First-principles data

TPSS run on L10 NiFe [P4/mmm] finished: net spin moment = 1.63 μB per atom; vs measured: NiFe (alloy, Fm-3m): saturation moment per atom = 1.64 μB (magnetic induction)
HSE06 run on K2MnCl4Br2 [I4/mmm], +1.2% biaxial strain in the (001) plane finished: net spin moment = 0.33 μB per atom
r2SCAN+rVV10 run on Ni3SeO5 [R3, rhombohedral] (remark: doubtful: the run may have ended in a false, metastable or unconverged electronic or spin state) finished: net spin moment = 0.22 μB per atom
HISS run on Co2PdPt5 [I4/mmm, tetragonal], -1.2% uniaxial strain along [001] finished: net spin moment = 0.92 μB per atom
AM05 run on RuCuBi2O6 [R3, rhombohedral] (remark: not the ground state; doubtful: this method may have relaxed the cell to another structure than the given one) finished: net spin moment = 0.23 μB per atom
PBEsol+SOC run on Fe2Co3Pt [P4mm, tetragonal] finished: net spin moment = 1.86 μB per atom
PBEsol run on Fe2CoSn3 [Cmmm, orthorhombic] finished: net spin moment = 0.43 μB per atom
HSE12 run on MnNi3 [R-3m, rhombohedral] finished: net spin moment = 1.49 μB per atom; vs measured: MnNi3 (phase not stated): saturation moment per atom = 1.02 μB
HISS run on VF2Cl2 [P2/c, monoclinic], at 4.5 GPa finished: net spin moment = 0.20 μB per atom
PBEsol run on CoPdNi4 [Cmmm] finished: net spin moment = 0.79 μB per atom
r2SCAN run on Ti2CuPd5 [I4/mmm, tetragonal], -2.4% biaxial strain in the (001) plane (remark: doubtful: two programs disagree under PBEsol) finished: net spin moment = 0.15 μB per atom
HSE06 run on Ti4WCu3 [P4/mmm] finished: net spin moment = 0.42 μB per atom
WC run on LaGdCo6B4 [P6/mmm, hexagonal] finished: net spin moment = 0.58 μB per atom
AM05 run on RuAuBi2O6 [R3, rhombohedral] finished: net spin moment = 0.00 μB per atom
mBEEF run on Fe4Pt5 [I4/mmm, tetragonal] finished: net spin moment = 1.59 μB per atom
AM05 run on CsCl-type MnRh finished: net spin moment = 2.02 μB per atom